Computed values

With optB88-vdW, we obtain for CuMoO₄ (Cmcm, #63) (under uniaxial strain of +2.4% in the [100] direction, other dimensions fixed) a calculated Eg of 0.17 eV.
With HSE06+D3, we obtain for C6N4 (P21/c) (at 8 GPa) a calculated Eg of 2.46 eV.
With DFT-LDA, we obtain for C₅H₄N₂O₂ (P2₁/m, #11) (external pressure of 3 GPa) (remark: doubtful) a me* of 3.03 m_e.
With HSE06 hybrid DFT, we obtain for CuAlTe2 (I-42d) (+3% biaxial strain in the (001) plane, other dimensions held) a calculated Eg of 1.90 eV. In the lab, unstrained CuAlTe2 (I-42d) shows a band gap of 2.06 eV.
With r2SCAN meta-GGA, we obtain for Pb₃ZrTiRuO₉ (Amm2, #38) (under biaxial strain of -1.2% in the (100) plane) an a of 4.058 angstrom, a unit-cell parameter b of 5.619 angstrom, a lattice parameter c of 17.06 angstrom, a density of 8.586 g/cm^3, a mean NN distance of 2.056 angstrom and a minimum first-shell distance around Zr of 2.018 angstrom.
With HSE06+BSE, we obtain for CuC₂N₃ (Cmcm, #63) a reflectance at 589 nm of 17.34 % and a real part of the complex refractive index at 589 nm of 2.427.
With DFT-LDA, we obtain for V₂WRu₃Si₃ (Amm2, #38) (remark: doubtful: the average over energy may be far from the value at the Fermi level itself, and can even change the other way) a density of states N(E) averaged over approximately EF ± 0.2 eV of 1.000 states/eV per atom.
With MACE-MPA-0 (machine-learned potential), we obtain for HfNiSi₂ (Cmcm, #63) a lowest ω_opt(Γ) (< 0 if imaginary) of 84.05 cm⁻¹.
Calculations on Hf₃Si₅Ge (C2, #5) with DFT (PBEsol) yield a density of states N(E) averaged over approximately EF ± 0.2 eV of 0.355 states/eV per atom, a VRH shear modulus G of 108.0 GPa, an E_Hill of 259.6 GPa, a νH of 0.202, a longitudinal sound speed in the polycrystalline material of 5.790 km/s and a transverse wave speed cT in a polycrystalline solid of 3.539 km/s.
With HSE06 hybrid DFT, we obtain for InAlB₂P₄ (P3m1, #156) (under biaxial strain of -3% in the (0001) plane) a calculated Eg of 0.00 eV.
Calculations on Y₂MnZrS₆ (R3, #146) (under biaxial strain of +1.6% in the (101̄0) plane) with DFT-LDA yield a largest local spin magnetic moment μ_spin of 4.324 μB.
With r2SCAN meta-GGA, we obtain for ZrTi₃B₂ (P1, #1) (P1 ordering, 41% unlike pairs) a density of 5.069 g/cm^3, a mean NN distance of 2.190 angstrom, an a of 5.601 angstrom, a unit-cell parameter b of 5.603 angstrom and a lattice parameter c of 6.120 angstrom.
Calculations on YNaSn₂S₄ (P2/m, #10) with HSE06 hybrid DFT yield a calculated Eg of 1.34 eV.
With HSE06 hybrid DFT, we obtain for Ba3La6Fe2Co (P-31m) a V/N of 37.1 Å3/atom.
Calculations on CdI₃ (C2, #5) (+2.4% (100) biaxial strain, out-of-plane dimension fixed) with r2SCAN meta-GGA yield a hole effective mass (harmonic mean over directions) of 1.673 m_e, a 50th-percentile optical transition energy of 5.354 eV, an E_strained − E_unstrained of 1.393 meV per atom and a mean in-plane stress σ∥ (positive = tensile) of 0.267 GPa.
Calculations on Ca₆AlSnO₂ (Fm3̄m, #225) with HSE06 hybrid DFT yield a density of states N(E) averaged over approximately EF ± 0.2 eV of 0.467 states/eV per atom.
With MGGAC, we obtain for wurtzite ZnSe (-1.5% [11̄00] uniaxial strain) a hole effective mass (harmonic mean over directions) of 0.464 m_e. Experimentally, unstrained ZnSe (zincblende, F-43m) has a hole mass of 0.6 m_e.
Calculations on Bi₆S₂Te₇ (C2/m, #12) with MACE-MPA-0+D3(BJ) (machine-learned potential) yield a lowest ω_opt(Γ) (< 0 if imaginary) of 34.49 cm⁻¹.
Calculations on Heusler Ni₂CuSn (+3% [110] uniaxial strain) with PET-OMat-S (machine-learned potential) yield an E_strained − E_unstrained of -0.605 meV per atom and a uniaxial stress σ (positive in tension) of 0.338 GPa.
With r2SCAN+D3(BJ)-ATM, we obtain for cubic KNbO₃ (+0.5% [001] uniaxial strain) a calculated minimum direct energy gap of 2.631 eV.
With DFT (PBEsol), we obtain for HgGaF₅ (Immm, #71) a me* of 0.38 m_e.
Calculations on C₂₂H₁₈O₂ (P1̄, #2) (external pressure of 1 GPa) with PBEsol+D3(BJ) (remark: doubtful) yield a me* of 8.12 m_e.
With B1WC, we obtain for CB₄Cl₆O (R3m, #160) a calculated minimum direct energy gap of 5.436 eV.
Calculations on Li2Ti7Nb6O30 (P3) (-3% uniaxial strain along [1-100]) with DFT (PBEsol) (remark: doubtful: the cell isn't fully relaxed) yield a V/N of 11.6 Å3/atom.
With PET-OMat-S (machine-learned potential), we obtain for HgSnAs (C2) a lowest ω_opt(Γ) (< 0 if imaginary) of 16.51 cm⁻¹.
With TPSSh, we obtain for C8H7BrO2 (P-1) (+2% biaxial strain in the (001) plane) a calculated minimum direct energy gap of 3.266 eV.
With DFT (PBEsol), we obtain for Mn₂SnSe₄ (I4̄2m, #121) a longitudinal sound speed in the polycrystalline material of 3.014 km/s, a transverse wave speed cT in a polycrystalline solid of 1.645 km/s and a Debye characteristic temperature from elastic data of 186.6 K.
With SCAN, we obtain for Zr₃Pd₃Al₂Ga (Amm2, #38) (Amm2 ordering, 50% unlike pairs) a density of states N(E) averaged over approximately EF ± 0.4 eV of 0.435 states/eV per atom.
With MS-B86bl, we obtain for Pd2Al3 (P63/mmc) (at 6 GPa) a V/N of 16.3 Å3/atom.
With EAM (force field), we obtain for Fe₇Ni₃ (C2/m, #12) (-1% [001] uniaxial strain) an E_strained − E_unstrained of 0.528 meV per atom and a uniaxial stress σ (positive in tension) of -1.115 GPa.
Calculations on TlUF6 (R-3) with TM yield a V/N of 16.0 Å3/atom.
With r2SCAN meta-GGA, we obtain for TaNb₃Co₄P₄ (Pm, #6) (external pressure of 9 GPa) a V/N of 12.2 Å3/atom.